Within PET-MAD-S 1.6 (machine-learned potential), trigonal Cs3H2F (P-3m1) is found to have a bulk modulus of 13 GPa.
Within HISS, orthorhombic Mo2AlRh (Cmmm) (in the Mo2IrRh lattice) is found to have a calculated bandgap of 0.00 eV.
hexagonal Mg3Sc (P6_3/mmc) was studied in HSE06, where its average DOS within approximately ±0.2 eV of the Fermi level equals 0.810 states/eV per atom.
Within r²SCAN+rVV10, tetragonal Sc4RuCo (I422) is found to have an average DOS within approximately ±0.2 eV of the Fermi level of 0.904 states/eV per atom.
Within LDA, β-Cu2HgI4 (under uniaxial strain of +3% in the [001] direction) (remark: without LO-TO splitting) is found to have a top zone-centre optical mode of 164 cm⁻¹.
Within r²SCAN, tetragonal CaAuGaAl2 (I4mm) is found to have an ab-plane electron-phonon resistivity at 300 K of 11.12 μΩ·cm, a phonon-limited electrical resistivity ρc at 300 K of 11.48 μΩ·cm, an electron-phonon interaction constant lambda of 0.302 and an electronic mean free path at T = 300 K of 13.81 nm.
Within r²SCAN, cubic Ba2ZnSbO6 (Fm-3m) (in the Ba2MgSbO6 lattice) is found to have an average DOS within approximately ±0.2 eV of the Fermi level of 0.971 states/eV per atom.
Within r²SCAN, orthorhombic Ca2MgO3 (Immm) (P = 4.5 GPa) (remark: doubtful: two programs disagree under PBEsol) is found to have a static dielectric constant κ of 26.9.
Within PET-OMat-S (machine-learned potential), orthorhombic Mn2FeRu (Pmm2) (P = 4 GPa) is found to have a lowest zone-center optical phonon frequency (negative if imaginary) of 153.2 cm⁻¹.
tetragonal TiGeO4 (I4_1/a) was studied in r²SCAN, where its mean electronic dielectric constant ε∞ equals 5.911, its polarization-averaged long-wavelength refractive index equals 2.431 and its birefringence Δn (ne − no) equals -0.114.
Within LDA+U, tetragonal YLuVAsO8 (I-4m2) is found to have a static dielectric constant κ of 10.4.
Within SCAN+rVV10, 3R graphite (C) (under uniaxial strain of -1% in the [11-20] direction) is found to have a V/N of 8.6 A^3/atom. In the lab, unstrained C (R-3m) shows a volume of 8.74 Å³/atom (diffraction).
Within PBEsol, CuNiSn (P42/mmc) is found to have a lowest zone-center optical phonon frequency (negative if imaginary) of 45.62 cm⁻¹.
tetragonal O (P4_2/mnm) (P = 1.5 GPa) was studied in HSE06+D3, where its calculated bandgap equals 3.53 eV.
rhombohedral CaLuS2 (R-3m) was studied in r²SCAN, where its product of resistivity and electron mean free path in the ab plane equals 14.56 10⁻¹⁶ Ω m² and its ρλ along the c-axis equals 21.32 10⁻¹⁶ Ω m².
MgMoN2 (P63/mmc) (-4.5% biaxial strain in the (10-10) plane, other dimensions held) was studied in PBEsol, where its calculated Eg (direct) equals 1.363 eV.